* HfPtPd2 in P4/mmm: HSE12s softest optical mode frequency at q = 0 (negative if unstable) 99.66 cm-1
* MoO3-II in P21/m, +3% isotropic strain within the (001) plane: r2SCAN+rVV10 (remark: without LO-TO splitting) highest optical phonon frequency at Γ 1039 cm-1 [measured: unstrained MoO3 (orthorhombic alpha, Pnma): highest zone-centre phonon 996 cm⁻¹ (300 K, micro-Raman)]
* Hf4InGaC2 in P-6m2: SevenNet-0 (machine-learned potential) C44 44.64 GPa, Hill-averaged Poisson ratio 0.325, polycrystalline P-wave velocity 4.122 km/s, aggregate shear-wave velocity V_S 2.101 km/s, θ_D from the mean sound velocity 271.0 K
* Ag2PbBr4 in C2/m: DFT (PBEsol) volume per atom 30.2 Å³ per atom
* Cs2KRhCl6 in Fm-3m: DFT (r2SCAN) m_h* (harmonic average over directions) 3.990 m₀
* Lu4S3O4 in Amm2: r2SCAN+D3(BJ) softest optical mode frequency at q = 0 (negative if unstable) 85.73 cm-1, relative permittivity ε_r (electronic contribution, averaged over directions) 5.850, n_avg (long-wavelength limit, mean over directions) 2.419
* Ca3GeO in Imma: CAM-B3LYP volume per atom 20.9 Å³ per atom [measured: Ca3GeO (Pm-3m): volume 21.14 Å³/atom (diffraction)]
* K3Sr3P2Sb in P-62m: DFT (r2SCAN) mass density 3.154 g/cm^3, average nearest-neighbour interatomic distance 3.275 Å, cell parameter a 8.414 Å, cell parameter along the c axis 4.842 Å, ⟨d⟩ from the K site to its 12 NNs 3.619 Å
* Ti4RuCu3 in P4mm: hybrid DFT (HSE06) enthalpy of formation -0.16 eV atom⁻¹
* LuTa2Ge2 in I4/mmm: hybrid DFT (HSE06) (remark: doubtful: it includes the strain energy of another functional's geometry) enthalpy of formation -0.57 eV atom⁻¹
* YTi2N3 in I4/mmm, lattice parameters set to YZr2N3 values: LDA (VWN) density of states within about 0.2 eV of the Fermi energy 0.469 states/eV per atom
* Zr2N2S in P-3m1: revM06 theoretical lowest direct bandgap 4.340 eV